ZnMgNa₂As₂ (space group P4̄m2) was studied in DFT (r2SCAN), where its ΔE_f equals -0.68 eV/atom.
Within optB86b-vdW, Pb₂GeSi₂ (space group R3̄m) (at the lattice parameters of Sn₂GeSi₂) is found to have a theoretical band gap of 0.00 eV.
Nb₂C (space group P3̄m1) was studied in CHGNet 0.3.0 (machine-learned potential), where its atomic volume equals 14.4 Å³ per atom.
CsFr₃Br₄I₄ (space group Amm2) was studied in SOGGA, where its hole effective mass (harmonic mean over directions) equals 0.711 m_e.
Within SCAN+rVV10, Sr₃PBr₃ (space group Pm3̄m) is found to have a ΔE_f of -2.18 eV/atom.
Within mBJ, gamma-TaNO is found to have a theoretical band gap of 3.34 eV. Experimentally, it has an optical gap of 2.15 eV (roughly, at an unstated temperature).
Within hybrid DFT (HSE06), Ti₂SSeTe₂ (space group P3m1) is found to have a DOS within ~0.2 eV of E_F of 0.256 states/eV per atom.
Within DFT-PBEsol, MgMoO4 (space group P21/c) is found to have a theoretical band gap of 4.45 eV. When MgMoO4 (C2/m) is measured, the band gap is 4.97 eV (single crystal, optical absorption edge).
CaZrIr2 (space group P4/mmm) was studied in DFT-PBEsol, where its bulk modulus B equals 131 GPa.
CdSe (space group Cmc2₁) was studied in hybrid DFT (HSE06), where its theoretical band gap equals 1.56 eV. Experiment gives CdSe (P63mc) a band gap of 1.7 eV (bulk).
PbNaSb (space group P4/nmm) was studied in DFT (LDA), where its atomic volume equals 31.8 Å³ per atom.
Cd₅STe₄ (space group R3m) was studied in CHGNet 0.3.0 (machine-learned potential), where its atomic volume equals 34.1 Å³ per atom.
Within r2SCAN+D3(BJ)-ATM, Ag2CuTaTe4 (space group P-42m) (at 6 GPa) is found to have a frequency of the lowest Γ-point optical mode (negative values denote imaginary frequencies) of 31.89 cm-1, a mean clamped-ion dielectric constant of 9.546 and a long-wavelength index of refraction (isotropic average) of 3.090.
Within DFT (LDA), TiTe₃ (space group P4/mmm) (remark: doubtful) is found to have a mean carrier speed at the Fermi energy of 3.915 10⁵ m/s.
Ga₄CdZnO₈ (space group C2/m) (sheared by +1.2% between the [001] and [010] axes) was studied in B3LYP, where its theoretical band gap equals 3.05 eV.
AlSc₂O (space group P6₃/mmc) was studied in DFT (LDA), where its atomic volume equals 14.9 Å³ per atom.